Calculated properties

compound; symmetry; theory; remark; bulk modulus B0 [GPa]; measured
Ag3AuIn8; No. 89; HSE06; -; 58; -
AgAlZr; No. 189; PBEsol; -; 124; -
Ag3Cu; No. 129; PBEsol; -; 128; -
InSnZn; No. 216; PBEsol; -; 53; -
Ac4O4BrCl3; I4mm; MACE-MPA-0 (machine-learned potential); -; 63; -
Cu5Sc; No. 191; PET-MAD-S 1.6 (machine-learned potential); -; 113; -
AuCuZr; No. 187; PBEsol; -; 152; -
NiSi; No. 59; HSE06; -; 190; bulk modulus = 162 GPa (powder, 300 K, diamond anvil cell XRD to 44 GPa)
Be2Cd5S4Te4Zn; No. 8; PET-OMAD-S+D3(BJ) (machine-learned potential); -; 59; -
AlCTa2; No. 160; SevenNet-l3i5 (machine-learned potential); -; 178; AlCTa2 (MAX phase, P63/mmc): bulk modulus = 251 GPa
GeSSe3Sn; No. 8; PET-MAD-S 1.6+D3(BJ) (machine-learned potential); -; 38; -
Au2MgMn; No. 225; PBEsol; -; 115; -
C5Hf4Nb; No. 87; PBEsol; -; 264; -
Cd2HgS8Zn5; No. 8; PBEsol; -; 70; -
GaIn2Sb3; No. 12; PBEsol; -; 46; -
Hf3Pb; No. 194; SevenNet-0 (machine-learned potential); doubtful: the cell is unstable against strain in DFT; 107; -
AsBe4N6Sb; No. 8; PET-OMat-S (machine-learned potential); -; 169; -
Al5As3Sb2; Imm2; PBEsol; -; 63; -
CaLa3Te4; No. 194; PET-OMAD-S (machine-learned potential); -; 48; -
CdGa2HfO6; No. 164; PBEsol; -; 177; -
BGa2InP4; No. 6; PBEsol; -; 90; -
NiPdSnZr; No. 216; PBEsol; -; 162; -
AlO3Si; No. 162; HSE06; -; 167; -
Ag3InMg2; No. 65; PET-OMAD-S (machine-learned potential); -; 71; -
BaO4SnSr; No. 63; rigid-ion Morse (force field); -; 104; -
CuGe3Sr; No. 42; MACE-MPA-0 (machine-learned potential); -; 54; -
BiTe3Y4; No. 139; PBEsol; -; 67; -
K2SeSnTe; No. 11; PBEsol; -; 15; -
Au3BaMg2; No. 123; PBEsol; -; 65; -
PScSr; No. 129; PBEsol; -; 28; -
hexagonal La2O3; P-3m1; r²SCAN; -; 122; bulk modulus = 113 GPa (powder, high-pressure equation of state)
AlGaMgS3Te; No. 1; r²SCAN; -; 42; -